TiS, (11-20)-oriented film, about 8 Å thick, with O for the outermost S by DFT-LDA → electron work function 3.34 eV
RuO2 (P42/mnm), (100) surface, 11.2 Å film by DFT (PBEsol) → near-Fermi-level density of states (DOS, window half-width ≈ 0.2 eV) 0.585 states/eV per atom
Bi₂SeS₂ (Pm, monoclinic) by PBE+D3(BJ) → volume 26.4 Å³/atom
ordered TiTa₀.₅Nb₀.₅Ni₂Al₄ (Fmm2, orthorhombic) by SevenNet-l3i5 (machine-learned potential) → formation enthalpy -0.41 eV per atom
W3Mo2Si10 (Fmmm), (001) surface, 11.3 Å film by r²SCAN+rVV10 (remark: doubtful) → near-Fermi-level density of states (DOS, window half-width ≈ 0.2 eV) 0.364 states/eV per atom
cubic perovskite CsCdBr₃ by DFT (PBEsol) → a-axis lattice constant 5.484 Å, crystal density 4.883 g/cc, ⟨d_NN⟩ 2.969 Å, average bond length from Cs to its 12 closest atoms 3.878 Å; vs lab value: a = 5.33 Å (diffraction); CsCdBr3 (hexagonal, P63/mmc): density = 4.77 g/cm³
PbSiGe2 (R3m) by PET-OMat-S (machine-learned potential) → formation enthalpy 0.24 eV per atom
W₂TiVO₈ (Immm, orthorhombic) by HSE06+D3(BJ)-ATM (remark: not the ground state) → largest local magnetic moment (spin contribution) 1.511 μ_B